DFT results

compound & space group & system & method & average volume per atom [A^3/atom] & observed \\
\hline
phosphorus trifluoride & Ama2 & at 4 GPa & r2SCAN+D3(BJ) & 13 & - \\
CaLaIr4As4 & P4/mmm & +1.5% biaxial strain in the (001) plane & GGA-PBEsol & 19 & - \\
Mg3Pd4Ga2 & P-3m1 & -2.4% biaxial strain in the (0001) plane & r²SCAN & 15 & - \\
A15 Ti3Ir & - & +1.5% uniaxial strain along [110] & r2SCAN-L & 16 & unstrained Ti3Ir (Pm-3n): volume = 15.71 Å³/atom (diffraction) \\
C6H3I3 & P2_12_12_1 & at 3 GPa & HSE06+D3 & 16 & C6H3I3 (P212121) at ambient pressure: volume = 18.62 Å³/atom (161 K, diffraction) \\
C14H14N4O6 & P-1 & +3% uniaxial strain along [100] & PET-MAD-S 1.6+D3(BJ) (machine-learned potential) & 9 & unstrained C14H14N4O6 (P-1): volume = 9.58 Å³/atom (150 K, diffraction) \\
MoSn3S7Te & P3m1 & - & vdW-DF3-opt2 & 23 & - \\
C20H16Br2 & P-1 & at 4.5 GPa & PET-OMat-S+D3(BJ) (machine-learned potential) & 8 & C20H16Br2 (P-1) at ambient pressure: volume = 10.60 Å³/atom (133 K, diffraction) \\
AuAg & P2_1/m & - & GGA-PBEsol & 17 & - \\
LaNiO3 & R-3c & -1.5% biaxial strain in the (0001) plane & r²SCAN & 11 & unstrained LaNiO3 (R-3c): volume = 11.25 Å³/atom (diffraction) \\
Al3BN3Sb & Amm2 & - & r²SCAN & 13 & - \\
tetragonal SRO & I4/mcm & - & HSE12s & 12 & SrRuO3 (Pnma): volume = 12.08 Å³/atom (diffraction) \\
MnPt7 & Cmmm & -1.5% biaxial strain in the (001) plane & SevenNet-l3i5 (machine-learned potential) & 15 & - \\
ScBiO4 & Cmmm & +1% biaxial strain in the (010) plane & DFT-LDA & 13 & - \\
FeNi2Al4 & I4/mmm & - & r²SCAN & 13 & - \\
delafossite YCuO2 & R-3m & +1% biaxial strain in the (0001) plane & GGA-PBEsol & 15 & - \\